We ran HSE06 on Lu2Te3 (Cmc21) and found that its calculated minimum direct energy gap is 2.09 eV.
When BaPS4 (P-1) is calculated with HSE06, the calculated minimum direct energy gap is 3.36 eV.
When HgCd2Cl6 (P-1) is calculated with HSE06, the calculated minimum direct energy gap is 4.07 eV.
We ran HSE06 on Ba3In2O5Cl2 (I4/mmm) and found that its calculated minimum direct energy gap is 3.85 eV.
We ran r2SCAN on LiSr3SbO6 (R-3c) and found that its calculated minimum direct energy gap is 4.39 eV.
We ran HSE06 on Ra3Ga2O5Br2 (I4/mmm) and found that its calculated minimum direct energy gap is 2.35 eV.
When Sr3GaAlAs4 (C2) is calculated with HSE06, the calculated minimum direct energy gap is 1.65 eV.
We ran HSE06 on HgSnF6 (R-3) and found that its calculated minimum direct energy gap is 4.51 eV.
We ran HSE06 on Li2SnSe3 (Cc) and found that its calculated minimum direct energy gap is 2.20 eV.
We ran HSE06 on TlBiO2(NO3)2 (P2221) and found that its calculated minimum direct energy gap is 2.60 eV.
When NaAs4O6I (P6/mmm) is calculated with HSE06, the calculated minimum direct energy gap is 4.09 eV.
In experiments on CdSnO3 (Pnma), the optical gap is 3.0 eV (at an unstated temperature). We ran HSE06 on CdSnO3 (cadmium metastannate) (Pnma) and found that its calculated minimum direct energy gap is 2.57 eV.
In the lab, Tl3VS4 (I-43m) shows a band gap of 1.76 eV (cubic, photoconductivity). When Tl3VS4 (thallium vanadium sulfide) (I-43m) is calculated with HSE06, the calculated minimum direct energy gap is 2.73 eV.
When AuBO3 (P63/mmc) is calculated with HSE06, the calculated minimum direct energy gap is 2.44 eV.
We ran HSE06 on MgAu2S2 (P41212) and found that its calculated minimum direct energy gap is 2.74 eV.
When Tl3BO3 (thallium(I) orthoborate) (P63/m) is calculated with HSE06, the calculated minimum direct energy gap is 2.28 eV.
Measurements on In2O3 (bixbyite, Ia-3) find an optical gap of 3.71 eV. When corundum-type indium oxide (R-3c) is calculated with HSE06, the calculated minimum direct energy gap is 2.74 eV.
When CsTl2TaTe4 (I-42m) is calculated with HSE06, the calculated minimum direct energy gap is 2.42 eV.
When WS2Cl2 (C2/m) is calculated with HSE06, the calculated minimum direct energy gap is 1.90 eV.
When PbZnTeO6 (P312) is calculated with HSE06, the calculated minimum direct energy gap is 1.16 eV.
In experiments on NbON (P21/c), the optical gap is 2.1 eV (at an unstated temperature, on a film). When baddeleyite-type niobium oxynitride (P21/c) is calculated with HSE06, the calculated minimum direct energy gap is 2.88 eV.
We ran HSE06 on rhombohedral BiAlO3 (R3c) and found that its calculated minimum direct energy gap is 4.14 eV.
We ran HSE06 on LiMgCl3 (P-31m) and found that its calculated minimum direct energy gap is 6.77 eV.
When köttigite (Zn3(AsO4)2·8H2O) is calculated with r2SCAN+rVV10, the calculated minimum direct energy gap is 4.18 eV.
As measured, CuAlS2 (I-42d) has a band gap of 3.46 eV. As measured, CuAlS2 (chalcopyrite, I-42d) has a density of 3.47 g/cm³. We ran HSE06+D3 on CuAlS2 (copper aluminum disulfide) (Cmmm) and found that its calculated minimum direct energy gap is 2.88 eV, its ρ_calc is 3.40 g/cc and its E_hull (compound itself excluded from the hull) is 75 meV atom⁻¹.
When ordered TlGa0.5Al0.5O2 (R3) is calculated with HSE06, the calculated minimum direct energy gap is 3.73 eV, the ρ_calc is 7.68 g/cc and the E_hull (compound itself excluded from the hull) is 4 meV atom⁻¹.
When Ca2CdBr6 (P-31m) is calculated with vdW-DF3-opt2, the calculated minimum direct energy gap is 3.02 eV.
We ran HSE06 on TlLuO2Cl2 (P21/m) and found that its calculated minimum direct energy gap is 3.18 eV.
When YOBr (yttrium oxybromide) (P4/nmm) is calculated with r2SCAN, the calculated minimum direct energy gap is 5.09 eV.
We ran HSE06 on TiSnO4 (I41md) and found that its calculated minimum direct energy gap is 3.44 eV.
We ran r2SCAN on Li2MgCl4 (Cmmm) and found that its calculated minimum direct energy gap is 6.72 eV.
When PbAuBr3 (P21/c) is calculated with HSE06, the calculated minimum direct energy gap is 3.47 eV.